Computed values

Task: estimate the PBE+D3(BJ) result for Bi3SbSeTe5 (space group Cm, No. 8).
Answer: volume per atom 32.4 Å^3/atom

Q: What does PET-OMat-S (machine-learned potential) give for PtFe (space group R-3m)?
A: The volume per atom is 14.1 Å^3/atom.
As measured, PtFe (P4/mmm) has a volume of 13.80 Å³/atom (diffraction).

Q: What does SevenNet-0 (machine-learned potential) give for TaCuS3 (space group Pnma, No. 62)?
A: The volume per atom is 20.2 Å^3/atom.
Experimentally, it has a volume of 19.80 Å³/atom (diffraction).

Q: What does PBE give for SiO2 (space group C2221, No. 20)?
A: The volume per atom is 15.7 Å^3/atom.
Experimentally, it has a volume of 15.08 Å³/atom (diffraction).

Task: estimate the LDA result for Hf2Se3S (space group Cm).
Answer: volume per atom 22.7 Å^3/atom

Q: What does PBEsol give for ZrHfCo4SiGe3 (space group Amm2, No. 38)?
A: The volume per atom is 13.9 Å^3/atom.

Q: What does PBEsol give for CuAu-ordered Ga2SbAs (space group P-4m2, No. 115)?
A: The volume per atom is 25.6 Å^3/atom.

Task: estimate the PET-OMat-S (machine-learned potential) result for SnSi4C3Ge2 (space group I-4m2, No. 119).
Answer: volume per atom 15.6 Å^3/atom

Q: What does PBEsol give for Hf2ZrN2 (space group P2/m)?
A: The volume per atom is 13.8 Å^3/atom.

Task: estimate the SevenNet-0 (machine-learned potential) result for In2AuCu (space group Cmmm, No. 65).
Answer: volume per atom 21.5 Å^3/atom

Task: estimate the SevenNet-0 (machine-learned potential) result for Ag3SbO4 (space group P-43n, No. 218).
Answer: volume per atom 15.9 Å^3/atom

Q: What does PBE give for Pb4SnSeTe4 (space group R3m)?
A: The volume per atom is 33.7 Å^3/atom.

Task: estimate the PET-OMAD-S+D3(BJ) (machine-learned potential) result for HgCdSTe (space group P3m1, No. 156).
Answer: volume per atom 28.5 Å^3/atom

Task: estimate the r²SCAN result for VNb4Ta3C8 (space group Cm, No. 8).
Answer: volume per atom 11.3 Å^3/atom

Task: estimate the MACE-MPA-0+D3(BJ) (machine-learned potential) result for Zn4TeS3 (space group P-43m).
Answer: volume per atom 21.7 Å^3/atom

Q: What does PBEsol give for ZrHf3Sr2Ba2O12 (space group P4mm, No. 99)?
A: The volume per atom is 14.1 Å^3/atom.

Q: What does PW91 give for Li4Ti3Zr (space group I4mm, No. 107)?
A: The volume per atom is 19.1 Å^3/atom.

Task: estimate the PET-MAD-S 1.6 (machine-learned potential) result for Ga2S3 (space group Imm2, No. 44).
Answer: volume per atom 21.9 Å^3/atom
As measured, Ga2S3 (Cc) has a volume of 21.34 Å³/atom (294 K, diffraction).

Q: What does SevenNet-l3i5+D3(BJ) (machine-learned potential) give for BiSb3Te6 (space group Cm, No. 8)?
A: The volume per atom is 32.0 Å^3/atom.

Task: estimate the r²SCAN result for CdZnPb10Te12 (space group C2/m, No. 12).
Answer: volume per atom 33.5 Å^3/atom

Task: estimate the PBEsol result for NbTaN2 (space group P-6m2, No. 187).
Answer: volume per atom 10.6 Å^3/atom

Task: estimate the PBEsol result for PdK2Cl4 (space group P4/mmm, No. 123).
Answer: volume per atom 28.5 Å^3/atom
In experiments on it, the volume is 28.77 Å³/atom (diffraction).

Task: estimate the SevenNet-l3i5 (machine-learned potential) result for GeSc2SeTe3 (space group Imm2, No. 44).
Answer: volume per atom 27.9 Å^3/atom

Q: What does r²SCAN give for WN (space group P63mc, No. 186)?
A: The volume per atom is 11.7 Å^3/atom.
In the lab, WN (P-6m2) shows a volume of 10.23 Å³/atom (diffraction).

Task: estimate the r²SCAN+D3(BJ) result for Bi2InSbTe6 (space group Cm).
Answer: volume per atom 33.6 Å^3/atom

Q: What does optB88-vdW give for TiTe2 (space group C2/m, No. 12)?
A: The volume per atom is 28.4 Å^3/atom.
Experiment gives TiTe2 (P-3m1) a volume of 26.76 Å³/atom (diffraction).

Q: What does PBEsol give for CuPt-ordered InGaAs2 (space group R3m, No. 160)?
A: The volume per atom is 25.5 Å^3/atom.

Task: estimate the PBEsol result for MgZnO2 (space group P3m1).
Answer: volume per atom 11.9 Å^3/atom

Task: estimate the AM05 result for Cd2RbCsBr6 (space group Fm-3m, No. 225).
Answer: volume per atom 34.2 Å^3/atom

Q: What does PBE give for Mg2SiGeO6 (space group R3, No. 146)?
A: The volume per atom is 9.5 Å^3/atom.

Q: What does PBEsol give for VNb5As2 (space group P-4m2, No. 115)?
A: The volume per atom is 15.9 Å^3/atom.

Task: estimate the PET-OMat-S (machine-learned potential) result for PdPtSi2 (space group Pm, No. 6).
Answer: volume per atom 15.2 Å^3/atom